Compound & Symmetry & Case & Method & Remark & Result & observed \\
\hline
HfTi2ZrN4 & P2/m & - & LDA & - & density of states within about 0.2 eV of the Fermi energy 0.405 states/eV per atom & - \\
Ni & - & - & LDA & - & density of states within about 0.2 eV of the Fermi energy 1.778 states/eV per atom; mean Fermi velocity ⟨vF⟩ 2.695 10⁵ m/s; spin polarization P close to the Fermi level -79.47 %; largest on-site spin moment 0.634 μB & ordered moment 0.62 μB (for Ni, neutron scattering) \\
TaSi & Cmmm & - & PBEsol & - & density of states within about 0.2 eV of the Fermi energy 0.408 states/eV per atom; mean Fermi velocity ⟨vF⟩ 8.354 10⁵ m/s & - \\
MnCoPdNi & Pmm2 & - & PBE & - & density of states within about 0.2 eV of the Fermi energy 0.732 states/eV per atom; mean Fermi velocity ⟨vF⟩ 3.024 10⁵ m/s; spin polarization P close to the Fermi level -57.95 %; largest on-site spin moment 3.616 μB & - \\
CrMoB2 & I-4m2 & - & r2SCAN & - & density of states within about 0.2 eV of the Fermi energy 0.506 states/eV per atom & - \\
TaSbBr & - & 2D form, on the lattice of TaAsBr & rVV10 & - & density of states within about 0.2 eV of the Fermi energy 1.265 states/eV per atom & - \\
Ti & Fm-3m & -0.8% uniaxial strain along [110] & PBE & - & density of states within about 0.2 eV of the Fermi energy 1.725 states/eV per atom; mean Fermi velocity ⟨vF⟩ 3.386 10⁵ m/s; E_strain 0.505 meV per atom; tension-positive uniaxial stress -0.852 GPa & - \\
Ni3Au5 & P4mm & - & PBEsol & doubtful & density of states within about 0.2 eV of the Fermi energy 0.829 states/eV per atom; spin polarization P close to the Fermi level -33.59 % & - \\